Calculated properties

crystal, symmetry, system, functional, remark, result, experiment
D022 VPt3, I4/mmm, -2% uniaxial strain parallel to [110], PBEsol, -, a 3.805 Å; cell parameter along the c axis 7.910 Å; volumetric mass density 18.45 g/cm³; mean NN distance 2.663 Å; minimum first-shell distance around V 2.663 Å; longest V bond length in the first coordination shell 2.744 Å, "unstrained VPt3 (I4/mmm): a = 3.861, c = 7.824 Å (diffraction)"
orthorhombic SnPbGe2, Pmn21, -, PBE, -, N(E) within ~0.2 eV of EF 0.129 states/eV per atom, -
monoclinic PtCrO2, C2/m, -, WC, -, calculated band gap Eg 0.00 eV, -
monoclinic ScCu4In3O8, C2/m, ε_biax = +1.6% in the (001) plane, PBE, -, calculated direct band gap 0.608 eV, -
monoclinic ordered NiGe0.5Si0.5, P21/m, lattice parameters set to Pt2GeSi values, r²SCAN, -, N(E) within ~0.2 eV of EF 0.374 states/eV per atom, -
rhombohedral BePbSTe, R3m, +1.2% uniaxial strain parallel to [11-20], rev-vdW-DF2, -, mean transverse normal strain -0.564 %, -
orthorhombic Ba2SrHfTi2O9, Cmmm, ε_biax = +1% in the (001) plane, r²SCAN, -, volume 13.3 Å3/atom, -
cubic AgAs2, Pa-3, -, r²SCAN, doubtful: it includes the strain energy of another functional's geometry, ΔHf 0.20 eV atom⁻¹, -
orthorhombic Zr3WRu2Si3, Amm2, ε_biax = +0.5% in the (100) plane, PBEsol, -, volume 15.9 Å3/atom, -
monoclinic Fe2MnNiB4, Pm, -, MACE-MPA-0 (machine-learned potential), -, volume 7.8 Å3/atom, -
In2GaSe2S, -, "sheet, uniaxial ε = +1.5% along the shortest lattice translation", PW91, -, E_vac − E_CBM 4.50 eV, -
tetragonal CoNi6Al, P4/mmm, -, PBE, -, magnetic moment per atom 0.57 μ_B/atom, -
tetragonal ordered GaP0.5As0.5, P-4m2, ε_biax = +1% in the (100) plane, PW91, -, me* 0.04 m₀, -
monoclinic SrMn2F10, Pc, -, PBE+U, -, ΔHf -2.89 eV atom⁻¹, -
rhombohedral CaAl2ZrO6, R32, -, PBE, doubtful, me* 1.41 m₀, -
TiZrGe2, Cmmm, at 5 GPa, PBE, -, N(E) within ~0.2 eV of EF 0.510 states/eV per atom; mean Fermi velocity ⟨vF⟩ 3.410 10⁵ m/s, -